Calculated properties

Task: estimate the r²SCAN+D3(BJ) result for the (010) surface of GaAl3P2Sb2 in Cm (4.1 Å film).
Answer: VBM depth below vacuum 5.65 eV

Q: What does r²SCAN+D4 give for 3R-cuprous aluminate?
A: The mean atomic volume is 9.8 A^3/atom.
In the lab, CuAlO2 (R-3m) shows a volume of 10.04 Å³/atom (diffraction).

Task: estimate the PBEsol result for a neutral sulfur monovacancy (site 1 of 5) in Pb₁₀S₉Se in No. 12 (40-atom cell).
Answer: calculated E_LUMO − E_HOMO 0.000 eV

Task: estimate the PBEsol result for NbW3Al2N6 in R3.
Answer: formation enthalpy -0.64 eV atom⁻¹